Calculated properties

r2SCAN predicts that a slab model of the (0001) surface of titanium (film thickness ~9 Å) has a DOS near E_F (about ±0.2 eV) of 1.546 states/eV per atom.
PBE gives the (100) Co2 Ge1 Si1 surface [No. 4] (thickness t = 13.6 Å) a vacuum work function of 4.52 eV.
WC predicts that the (112̄0) As1 Br1 Zn2 surface [No. 160] (thickness t = 8.1 Å) has an EA of 4.04 eV.
PBE predicts that Se1 Te1 W1 [No. 186] has a calculated bandgap of 0.70 eV.
HSE06 predicts that a sheet of BiSbSe3 [R3m] (2 layers) (remark: doubtful) has an EA of 4.89 eV.
PET-OMat-S (machine-learned potential) predicts that B2 Mn1 Nb1 [No. 38] (remark: without LO-TO splitting) has a top zone-centre optical mode of 782 cm-1.
PBE gives α-quartz germanium oxide a calculated bandgap of 3.48 eV. Experiment gives GeO2 (P3121) a band gap of 6.6 eV (hexagonal, quartz type).
LDA predicts that a nanosheet of C1 Ge2 O2 [No. 119] (layer count 2) has an average electron effective mass of 0.29 m0.
PBE gives a neutral Cu vacancy in SrCu2Ge2 [I4/mmm] (25-atom cell) a DOS near E_F (about ±0.4 eV) of 0.368 states/eV per atom.
HSE06@PBE gives Pb1 Sr1 Te2 [No. 166] a calculated E_g (direct) of 2.061 eV.
PBEsol predicts that the (101̄0) Pd1 Pt1 Si1 surface [No. 189] (thickness t = 11.1 Å) has an average nearest-neighbor distance ⟨d_NN⟩ of 2.410 Å, a slab thickness between the outermost nuclei of 9.587 Å and a shortest interatomic distance d_min of 2.332 Å.
PBE gives substitutional P on the N site (site 2 of 2) in Hf1 N3 Ti2 [No. 71] (6.67% P doping) a DOS near E_F (about ±0.4 eV) of 0.445 states/eV per atom.
LDA gives Al1 Th2 [No. 140] (remark: doubtful: it includes the strain energy of another functional's geometry) an E_form of -0.19 eV per atom.
MACE-MPA-0 (machine-learned potential) predicts that the (001) Al4 Ga1 surface [No. 12] (thickness t = 18.2 Å) has an E_surf of 0.98 J m-2.
vdW-DF gives the (010) C1 Ge3 Si3 Sn1 surface [No. 8] (thickness t = 7.6 Å) a calculated bandgap of 0.00 eV.
r2SCAN predicts that the (001) surface of Pt2Mo-type VNi2 [Immm] (18.8 Å film) has a calculated bandgap of 0.00 eV.
PBE gives substitutional Sb on the S site in silver(I) sulfide [No. 63] (substitution level 1/8) an a of 4.496 Å, a b-axis length of 7.685 Å, a cell parameter along the c axis of 8.094 Å, an average bond length at the dopant site (5 nearest neighbors) of 2.720 Å and a per-atom volume change ΔV/V_0 of 2.947 %.
LDA gives the (001) surface of rock-salt NaF [Fm-3m] (11.3 Å film) an E_surf of 0.40 J m-2.
PBEsol gives the (010) As1 Nb1 P1 Ta1 surface [No. 44] (thickness t = 5.1 Å) a vacuum work function of 4.49 eV.
SCAN gives the (010) surface of GaAl3PAs3 [Cm] (8.0 Å film) an IP of 5.63 eV.
PBEsol predicts that the (0001) hcp hafnium metal surface [No. 194] (thickness t = 22.7 Å) has a calculated bandgap of 0.00 eV. In experiments on bulk Hf (P63/mmc), the band gap is 0 eV (a metal, no gap).
revPBE gives the (010) hafnium zirconate surface [No. 59] (thickness t = 5.4 Å) (remark: doubtful: it includes the strain energy of another functional's geometry) an E_surf of 1.43 J m-2.
LDA predicts that a neutral Ge vacancy (site 6 of 7) in Ge7Si [Pmn21] (32-atom cell, Ge-rich) (remark: doubtful: it includes the strain energy of another functional's geometry) has a formation energy of 2.36 eV.
HSE06 predicts that the (001) NaCl-type rubidium bromide surface (thickness t = 10.2 Å) has a calculated bandgap of 5.33 eV. Experiment gives bulk RbBr (Fm-3m) a band gap of 7.7 eV (single crystal).